Computed values

Compound	Space group	experimental value	Theory	Result
Hf4Ta3NbN4	I4mm	-	PBEsol+DMFT	maximum dynamically screened moment of a d shell in the paramagnetic state 0.098 Bohr magnetons; maximum short-time (τ = 0) d-shell moment 1.697 Bohr magnetons; ratio of the quasiparticle effective mass to the band mass 1.018
Y2Al3Si2	C2/m	volume 19.11 Å³/atom (293 K, diffraction)	DFT (PBEsol)	mean atomic volume 19 A^3/atom